{"formula": "Cu₃Ta", "sg": "Fm3̄m", "xc": "LDA (VWN)", "near-Fermi-level density of states (DOS, window half-width ≈ 0.2 eV) [states/eV per atom]": 0.361, "average Fermi velocity [10⁵ m/s]": 4.573}
{"formula": "ordered Ga₀.₇₅Al₀.₂₅N", "sg": "Amm2", "case": "[001] axis strained uniaxially by +1.5%", "experiment": "Ga0.75Al0.25N (alloy, P63mc): band gap 3.95 eV (film, 106 nm, 300 K, spectroscopic ellipsometry)", "xc": "LMBJ", "calculated min. direct gap [eV]": 3.293}
{"formula": "BaPdZn₂", "sg": "R3̄m", "case": "with the lattice vectors of BaCuZn₂", "xc": "HSE06 hybrid DFT", "near-Fermi-level density of states (DOS, window half-width ≈ 0.2 eV) [states/eV per atom]": 0.540, "average Fermi velocity [10⁵ m/s]": 5.644}
{"formula": "Ag₂SrTe₂", "sg": "P3̄m1", "xc": "MS1", "ΔEf [eV/atom]": -0.78}
{"formula": "CInTi₂", "sg": "P6₃/mmc", "case": "[0001] axis strained uniaxially by -2.25%", "xc": "r2SCAN-L", "volume per atom [Å³ per atom]": 14.8}
{"formula": "GaNbRu₃Ti", "sg": "Amm2", "xc": "MACE-MPA-0 (machine-learned potential)", "volume per atom [Å³ per atom]": 14.8}
{"formula": "Ru₃Si₂Ta", "sg": "P4/mmm", "xc": "HISS", "near-Fermi-level density of states (DOS, window half-width ≈ 0.4 eV) [states/eV per atom]": 0.370}
{"formula": "CaNPt", "sg": "P4₂/mmc", "xc": "DFT (PBEsol)", "elastic constant C33 [GPa]": 119.3, "elastic constant C44 [GPa]": 34.25, "direction-averaged ωp [eV]": 4.856, "ωp (basal plane) [eV]": 5.903, "(ρλ)_avg over directions [10⁻¹⁶ Ω m²]": 14.63, "basal-plane ρλ [10⁻¹⁶ Ω m²]": 9.964}